Calculated properties

| compound | symmetry | system | functional | result | observed |
|---|---|---|---|---|---|
| Pb₄S₂SeTe | No. 119 | external pressure of 1 GPa | DFT-HSE06 | unit-cell parameter a 6.153 Å; c-axis lattice parameter 12.21 Å; ρ 7.900 g/cm^3; avg. NN distance rNN 2.964 Å; minimum first-shell coordination distance d_min of Se 3.081 Å; longest Se–X distance (X = first-shell neighbor) 3.138 Å | - |
| CaMgZn₂Al | No. 119 | under biaxial strain of -1.5% in the (001) plane | DFT-r2SCAN | unit-cell parameter a 4.219 Å; c-axis lattice parameter 11.38 Å; ρ 3.642 g/cm^3; avg. NN distance rNN 2.689 Å; minimum first-shell coordination distance d_min of Zn 2.451 Å; longest Zn–X distance (X = first-shell neighbor) 2.659 Å | - |
| B₄P₂AsSb | No. 38 | external pressure of 5 GPa | DFT-r2SCAN | unit-cell parameter a 3.334 Å; lattice parameter b 6.679 Å; c-axis lattice parameter 9.499 Å; ρ 4.740 g/cm^3; avg. NN distance rNN 2.002 Å; minimum first-shell coordination distance d_min of As 2.054 Å | - |
| ordered In₀.₈Ga₀.₂As | No. 44 | -2% uniaxial strain parallel to [100] | DFT-r2SCAN | unit-cell parameter a 4.170 Å; lattice parameter b 21.30 Å; c-axis lattice parameter 6.079 Å; ρ 5.556 g/cm^3; avg. NN distance rNN 2.560 Å; minimum first-shell coordination distance d_min of As 2.462 Å | - |
| NaBrF₂ | No. 194 | -1% uniaxial strain parallel to [0001] | DFT-r2SCAN | unit-cell parameter a 3.780 Å; c-axis lattice parameter 11.66 Å; ρ 3.241 g/cm^3; avg. NN distance rNN 2.085 Å; minimum first-shell coordination distance d_min of Br 1.989 Å; longest Br–X distance (X = first-shell neighbor) 1.989 Å | - |
| 2-manganese tetraphosphide | - | under biaxial strain of +1% in the (010) plane | DFT-HSE06 | unit-cell parameter a 5.121 Å; lattice parameter b 5.775 Å; c-axis lattice parameter 5.872 Å; ρ 4.095 g/cm^3; avg. NN distance rNN 2.208 Å; minimum first-shell coordination distance d_min of P 2.186 Å | MnP4 (P-1): a = 5.861, b = 5.104, c = 5.836 Å (diffraction, on the paper's own axes); unstrained MnP4 (triclinic 2-layer (2L), P-1): density 4.065 g/cm³ (298 K, X-ray density) |
| Y₂AsN | No. 123 | external pressure of 10 GPa | DFT-r2SCAN | unit-cell parameter a 3.729 Å; c-axis lattice parameter 5.308 Å; ρ 6.001 g/cm^3; avg. NN distance rNN 2.637 Å; minimum first-shell coordination distance d_min of As 2.637 Å; longest As–X distance (X = first-shell neighbor) 2.654 Å | - |
| Ta₅Mo | No. 123 | - | DFT-r2SCAN | unit-cell parameter a 3.256 Å; c-axis lattice parameter 9.942 Å; ρ 15.77 g/cm^3; avg. NN distance rNN 2.813 Å | - |
| KGaH₂ | No. 63 | - | DFT-HSE06 | unit-cell parameter a 5.439 Å; lattice parameter b 12.01 Å; c-axis lattice parameter 4.535 Å; ρ 2.485 g/cm^3 | - |
| In₂Ga₃As₄Sb | No. 160 | under biaxial strain of -1% in the (0001) plane | DFT-r2SCAN | unit-cell parameter a 4.151 Å; c-axis lattice parameter 52.07 Å; ρ 5.516 g/cm^3; avg. NN distance rNN 2.533 Å; minimum first-shell coordination distance d_min of Sb 2.650 Å; longest Sb–X distance (X = first-shell neighbor) 2.716 Å | - |
| RaSrSTe | No. 160 | +2% uniaxial strain parallel to [0001] | DFT-r2SCAN | unit-cell parameter a 4.658 Å; c-axis lattice parameter 23.72 Å; ρ 5.290 g/cm^3; avg. NN distance rNN 3.246 Å; minimum first-shell coordination distance d_min of Sr 3.167 Å; longest Sr–X distance (X = first-shell neighbor) 3.336 Å | - |
| AgScAu₂Si₂ | No. 38 | - | DFT-r2SCAN | unit-cell parameter a 6.556 Å; lattice parameter b 4.301 Å; c-axis lattice parameter 7.474 Å; ρ 9.503 g/cm^3; avg. NN distance rNN 2.636 Å; mean interatomic distance between silver and its 14 nearest neighbouring atoms 3.096 Å | - |
| AlIn₃NP₃ | No. 8 | - | DFT-r2SCAN | unit-cell parameter a 12.84 Å; lattice parameter b 3.949 Å; c-axis lattice parameter 6.840 Å; ρ 4.661 g/cm^3; avg. NN distance rNN 2.257 Å; cell angle beta (conventional cell) 100.7 degrees | - |
| TiTaCo₂Si₂ | No. 38 | - | DFT-r2SCAN | unit-cell parameter a 3.827 Å; lattice parameter b 3.208 Å; c-axis lattice parameter 12.66 Å; ρ 8.606 g/cm^3; avg. NN distance rNN 2.427 Å; minimum first-shell coordination distance d_min of Co 2.359 Å | - |
| ordered W₀.₇₅Mo₀.₂₅Ta₂ | No. 71 | - | DFT-r2SCAN | unit-cell parameter a 4.597 Å; lattice parameter b 6.513 Å; c-axis lattice parameter 13.76 Å; ρ 16.89 g/cm^3; avg. NN distance rNN 2.793 Å; minimum first-shell coordination distance d_min of W 2.798 Å | - |
| LuTaN2 | P63/mmc | - | DFT-r2SCAN | unit-cell parameter a 3.131 Å; c-axis lattice parameter 10.88 Å; ρ 13.80 g/cm^3; avg. NN distance rNN 2.249 Å | - |
| arsenopyrite iron arsenic sulfide | - | external pressure of 3 GPa | DFT-r2SCAN | unit-cell parameter a 5.661 Å; lattice parameter b 5.610 Å; c-axis lattice parameter 5.681 Å; ρ 6.457 g/cm^3; avg. NN distance rNN 2.230 Å; minimum first-shell coordination distance d_min of Fe 2.168 Å | FeAsS (P21/c): a = 5.761, b = 5.684, c = 5.767 Å (single crystal, 298 K, single-crystal X-ray diffraction, on the paper's own axes); FeAsS (arsenopyrite, P21/c) at ambient pressure: density 6.1 g/cm³ (298 K) |
| zinc hexafluorozirconate | No. 148 | -0.8% uniaxial strain parallel to [0001] | DFT-PBEsol | unit-cell parameter a 5.696 Å; c-axis lattice parameter 13.83 Å; ρ 3.468 g/cm^3; avg. NN distance rNN 2.008 Å; minimum first-shell coordination distance d_min of Zr 2.006 Å; longest Zr–X distance (X = first-shell neighbor) 2.006 Å | - |
| BiSbTe₃ | No. 11 | - | DFT-HSE06 | unit-cell parameter a 7.556 Å; lattice parameter b 4.311 Å; c-axis lattice parameter 11.46 Å; ρ 6.480 g/cm^3; avg. NN distance rNN 2.985 Å; cell angle beta (conventional cell) 101.6 degrees | - |
| Li₂TaNbO₆ | No. 38 | - | DFT-r2SCAN | unit-cell parameter a 5.646 Å; lattice parameter b 6.562 Å; c-axis lattice parameter 7.541 Å; ρ 4.562 g/cm^3; avg. NN distance rNN 1.895 Å; minimum first-shell coordination distance d_min of Ta 1.785 Å | - |
| AuCu | I41/amd | - | DFT-r2SCAN | unit-cell parameter a 3.799 Å; c-axis lattice parameter 8.115 Å; ρ 14.77 g/cm^3; avg. NN distance rNN 2.686 Å | AuCu (tetra-auricupride, P4/mmm): density 15.03 g/cm³ |
| Ge4C | R3m | - | DFT-r2SCAN | unit-cell parameter a 3.721 Å; c-axis lattice parameter 46.07 Å; ρ 5.457 g/cm^3; avg. NN distance rNN 2.183 Å; minimum first-shell coordination distance d_min of Ge 1.988 Å; longest Ge–X distance (X = first-shell neighbor) 2.451 Å | - |
| InTe | Fm-3m | - | DFT-r2SCAN | unit-cell parameter a 6.232 Å; ρ 6.653 g/cm^3; avg. NN distance rNN 3.116 Å; mean interatomic distance between tellurium and its 6 nearest neighbouring atoms 3.116 Å | a = 6.18 Å (cubic rocksalt, 300 K, powder X-ray diffraction); InTe (tetragonal, I4/mcm): density 6.29 g/cm³ |
| YScAg₄ | No. 12 | under biaxial strain of +0.5% in the (010) plane | DFT-r2SCAN | unit-cell parameter a 9.778 Å; lattice parameter b 3.602 Å; c-axis lattice parameter 7.321 Å; ρ 7.830 g/cm^3; avg. NN distance rNN 2.925 Å; minimum first-shell coordination distance d_min of Y 3.026 Å | - |